Simulation summary

[GGA-PBEsol] tetragonal FSSm in P4/nmm: formation energy = -2.80 eV/atom
[vdW-DF-C09] Sr2CuSi2O7 in P-421m, K substituting for Sr, 1 in 8 (remark: doubtful: the moment doesn't fit the electron count, so bands are partly filled on this k-mesh): net spin moment of the cell = 4.546 μB, largest spin moment on one atom = 0.634 μB
[LAK] Ti3Al in P63/mmc, (10-10) surface, 14.8 Å film (remark: doubtful: it includes the strain energy of another functional's geometry): surface energy = 2.25 J/m2
[HSEsol] cubic Au₃La₃Sb₄ in I4̄3d: calculated widest gap near the Fermi level = 1.020 eV, calculated gap between filled and empty levels = 1.020 eV; vs measured: band gap 0.15 eV (polycrystal, optical reflectivity)
[MS1] monoclinic PtS₂Se₂Sn in C2, antimony atom occupying a tin lattice site (SbSn), 1 in 4: calculated gap between filled and empty levels = 0.000 eV
[r²SCAN] trigonal AcBi₂KLi₂ in P3̄m1: volume = 32.1 Å³/atom
[GGA-PBEsol] orthorhombic Al₂Ca₂O₅ in Ima2, selenium atom occupying an aluminum lattice site (SeAl) (4-fold site), 1 in 8: net spin moment of the cell = 1 μB, largest spin moment on one atom = 0.218 μB
[HISS] Sr2MgIn2 in P4/mbm, (100) surface, 15.8 Å film (remark: doubtful: it includes the strain energy of another functional's geometry): surface energy = 0.62 J/m2